First-principles data

formula; space group; case; method; remark; result; measured
AsCl5; C2/m, no. 12; at 0.5 gigapascals; HSE06+D3; -; "lattice constant a 16.06 Å; lattice constant b 7.876 Å; lattice constant c 9.114 Å; density 2.582 g/cm³; mean distance to the nearest neighbour 2.190 Å; shortest distance from As to its first shell of neighbours 2.079 Å"; -
CoPtCu5; Cm, no. 8; (001)-plane biaxial strain: +2%; GGA-PBEsol; -; "lattice constant a 11.17 Å; lattice constant b 2.663 Å; lattice constant c 6.162 Å; density 11.18 g/cm³; mean distance to the nearest neighbour 2.473 Å; shortest distance from Pt to its first shell of neighbours 2.516 Å"; -
ordered In0.875Ga0.125Sb; P-4m2, no. 115; uniaxially strained by -1.6% along [110]; r2SCAN meta-GGA; -; "lattice constant a 4.580 Å; lattice constant c 26.16 Å; density 5.590 g/cm³; mean distance to the nearest neighbour 2.807 Å; shortest distance from Ga to its first shell of neighbours 2.713 Å; longest distance from Ga to its first shell of neighbours 2.713 Å"; -
YFeB; P4/nmm, no. 129; -; GGA-PBEsol; -; "lattice constant a 3.524 Å; lattice constant c 7.514 Å; density 5.535 g/cm³; mean distance to the nearest neighbour 2.278 Å; shortest distance from B to its first shell of neighbours 2.015 Å; longest distance from B to its first shell of neighbours 2.015 Å"; -
MnFe3Co3; Fmm2; +1.2% uniaxial strain along [010]; r2SCAN meta-GGA; -; "lattice constant a 2.844 Å; lattice constant b 4.108 Å; lattice constant c 28.14 Å; density 8.067 g/cm³; mean distance to the nearest neighbour 2.442 Å; shortest distance from Co to its first shell of neighbours 2.424 Å"; -
SmAg2Ge2; I4/mmm, no. 139; (001)-plane biaxial strain: +1%; GGA-PBEsol; -; "lattice constant a 4.326 Å; lattice constant c 10.71 Å; density 8.472 g/cm³; mean distance to the nearest neighbour 2.670 Å; shortest distance from Ag to its first shell of neighbours 2.615 Å; longest distance from Ag to its first shell of neighbours 2.615 Å"; unstrained SmAg2Ge2 (I4/mmm): a = 4.231, c = 11.055 Å (single crystal, 295 K, single-crystal X-ray diffraction)
ordered MoReS0.5Se3.5; Cm, no. 8; uniaxially strained by -0.8% along [001]; r²SCAN+D3(BJ); -; "lattice constant a 26.59 Å; lattice constant b 3.226 Å; lattice constant c 5.731 Å; density 7.951 g/cm³; mean distance to the nearest neighbour 2.479 Å; shortest distance from S to its first shell of neighbours 2.345 Å"; -
Hf5Zr3Pt2Cu2; Cm; at 3 GPa; r2SCAN meta-GGA; -; "lattice constant a 9.063 Å; lattice constant b 9.072 Å; lattice constant c 5.943 Å; density 12.38 g/cm³; mean distance to the nearest neighbour 2.821 Å; shortest distance from Cu to its first shell of neighbours 2.808 Å"; -
Si7GeSn6; Imm2; at 8 GPa; r2SCAN meta-GGA; -; "lattice constant a 4.042 Å; lattice constant b 4.077 Å; lattice constant c 40.37 Å; density 4.899 g/cm³; mean distance to the nearest neighbour 2.454 Å; shortest distance from Ge to its first shell of neighbours 2.534 Å"; -
CuTiO3; P-1, no. 2; -; GGA-PBEsol; -; "lattice constant a 4.877 Å; lattice constant b 5.104 Å; lattice constant c 5.221 Å; density 5.061 g/cm³; mean distance to the nearest neighbour 1.883 Å"; -
orthorhombic tridymite (SiO2); C2221, no. 20; uniaxially strained by +2% along [100]; GGA-PBEsol; -; "lattice constant a 5.102 Å; lattice constant b 8.873 Å; lattice constant c 8.384 Å; density 2.103 g/cm³; mean distance to the nearest neighbour 1.615 Å; shortest distance from Si to its first shell of neighbours 1.610 Å"; "SiO2 (C2221): a = 5.034, b = 8.755, c = 8.212 Å (diffraction, on the paper's own axes); unstrained SiO2 (α-tridymite, C2221): density = 2.26 g/cm³"
C6Al2Cl10N2S4; P-1; at 4.5 GPa; HSE06+D3; -; "lattice constant a 6.444 Å; lattice constant b 6.846 Å; lattice constant c 11.15 Å; density 2.420 g/cm³; mean distance to the nearest neighbour 1.746 Å; shortest distance from Cl to its first shell of neighbours 1.673 Å"; C6Al2Cl10N2S4 (P-1): a = 7.202, b = 7.229, c = 11.284 Å (293 K, X-ray diffraction, on the paper's own axes)
YCuSi; P4/nmm, no. 129; at 6 gigapascals; r2SCAN meta-GGA; -; "lattice constant a 4.011 Å; lattice constant c 6.479 Å; density 5.751 g/cm³; mean distance to the nearest neighbour 2.600 Å; shortest distance from Si to its first shell of neighbours 2.459 Å; longest distance from Si to its first shell of neighbours 2.459 Å"; -
ordered Sn0.25Ge0.75S0.5Te0.5; R-3m, no. 166; -; r2SCAN meta-GGA; -; "lattice constant a 4.102 Å; lattice constant c 39.89 Å; density 5.623 g/cm³; mean distance to the nearest neighbour 2.859 Å"; -
RuPt4NiSi4; Amm2, no. 38; uniaxially strained by +1% along [100]; r2SCAN meta-GGA; -; "lattice constant a 7.419 Å; lattice constant b 3.162 Å; lattice constant c 12.18 Å; density 12.23 g/cm³; mean distance to the nearest neighbour 2.436 Å; shortest distance from Ru to its first shell of neighbours 2.376 Å"; -
Cr2Fe5Pd3; P2/m; -; r2SCAN meta-GGA; doubtful; "lattice constant a 4.598 Å; lattice constant b 2.695 Å; lattice constant c 10.92 Å; density 8.706 g/cm³; mean distance to the nearest neighbour 2.595 Å; β of the conventional cell 98.06 °"; -
Sc3TaCo4; P4/mmm; -1% biaxial strain in the (001) plane; r2SCAN meta-GGA; -; "lattice constant a 3.043 Å; lattice constant c 12.73 Å; density 7.769 g/cm³; mean distance to the nearest neighbour 2.623 Å; shortest distance from Ta to its first shell of neighbours 2.558 Å; longest distance from Ta to its first shell of neighbours 2.558 Å"; -
Nb2MoO8; Cmm2, no. 35; (001)-plane biaxial strain: +1%; HSE06 hybrid DFT; -; "lattice constant a 3.796 Å; lattice constant b 20.69 Å; lattice constant c 3.935 Å; density 4.403 g/cm³; mean distance to the nearest neighbour 1.835 Å; shortest distance from O to its first shell of neighbours 1.692 Å"; -
beta-PbO; Pbcm, no. 57; at 3 gigapascals; r²SCAN+rVV10; -; "lattice constant a 5.686 Å; lattice constant b 5.303 Å; lattice constant c 4.701 Å; density 10.46 g/cm³; mean distance to the nearest neighbour 2.229 Å; shortest distance from Pb to its first shell of neighbours 2.229 Å"; "PbO (Pbcm): a = 5.489, b = 5.891, c = 4.775 Å (diffraction, on the paper's own axes); PbO (β, Pbcm) at ambient pressure: density = 9.45 g/cm³"
C2H6Zn; P21/c, no. 14; -; HSE06+D3; doubtful: two programs disagree under rVV10; "lattice constant a 7.279 Å; lattice constant c 8.056 Å"; -
ordered Hf0.5Ti0.5NiGe2; P4mm, no. 99; -; r2SCAN meta-GGA; -; "lattice constant a 3.746 Å; lattice constant c 8.631 Å; density 8.696 g/cm³; mean distance to the nearest neighbour 2.533 Å"; -
PdAu2In; P3m1; -2.25% uniaxial strain along [11-20]; r2SCAN meta-GGA; -; "lattice constant a 3.144 Å; lattice constant c 8.706 Å; density 14.04 g/cm³; mean distance to the nearest neighbour 2.778 Å; shortest distance from In to its first shell of neighbours 2.726 Å; longest distance from In to its first shell of neighbours 3.144 Å"; -
LiCuAlGaSe4; C2, no. 5; -; GGA-PBEsol; -; "lattice constant a 7.817 Å; lattice constant b 11.57 Å; lattice constant c 5.529 Å; density 4.535 g/cm³; mean distance to the nearest neighbour 2.414 Å"; -
Cs2BaPb2Te4; C2/m, no. 12; -; HSE06 hybrid DFT; -; "lattice constant a 20.09 Å; lattice constant b 4.681 Å; lattice constant c 9.741 Å; density 5.421 g/cm³; mean distance to the nearest neighbour 3.238 Å; β of the conventional cell 117.4 °"; -
Ga4Al4As6BiSb; Pm; -; r2SCAN meta-GGA; -; "lattice constant a 7.130 Å; lattice constant b 4.116 Å; lattice constant c 13.68 Å; density 4.903 g/cm³; mean distance to the nearest neighbour 2.483 Å; β of the conventional cell 100.0 °"; -
In5GaP2As4; P4mm, no. 99; -; r2SCAN meta-GGA; -; "lattice constant a 3.951 Å; lattice constant c 16.68 Å; density 6.411 g/cm³; mean distance to the nearest neighbour 2.703 Å"; -
AgCuAl2Te4; I-4; -; GGA-PBEsol; -; "lattice constant a 6.129 Å; lattice constant c 12.08 Å; density 5.384 g/cm³; mean distance to the nearest neighbour 2.604 Å"; -
Sc6FeSe2; P-62m, no. 189; -; r2SCAN meta-GGA; -; "lattice constant a 7.404 Å; lattice constant c 3.712 Å; density 4.556 g/cm³; mean distance to the nearest neighbour 2.760 Å"; -
HfTa2Ge2; P4/mbm, no. 127; uniaxially strained by -2% along [110]; r2SCAN meta-GGA; -; "lattice constant a 6.896 Å; lattice constant c 3.561 Å; density 13.45 g/cm³; mean distance to the nearest neighbour 2.618 Å; shortest distance from Ta to its first shell of neighbours 2.631 Å; longest distance from Ta to its first shell of neighbours 2.744 Å"; -
AgTeO3; P21/m, no. 11; -; GGA-PBEsol; -; "lattice constant a 5.422 Å; lattice constant b 7.433 Å; lattice constant c 6.869 Å; density 6.931 g/cm³; mean distance to the nearest neighbour 1.998 Å; β of the conventional cell 101.1 °"; -
Fe8Pt; I4/mmm, no. 139; ferromagnetic; r2SCAN meta-GGA; -; "lattice constant a 8.721 Å; lattice constant c 2.895 Å; density 9.681 g/cm³; mean distance to the nearest neighbour 2.464 Å"; -
ordered Ni3In0.5Al0.25Ga0.25; I4/mmm, no. 139; -; GGA-PBEsol; -; "lattice constant a 5.121 Å; lattice constant c 14.30 Å; density 9.127 g/cm³; mean distance to the nearest neighbour 2.492 Å; shortest distance from Ga to its first shell of neighbours 2.470 Å; longest distance from Ga to its first shell of neighbours 2.561 Å"; -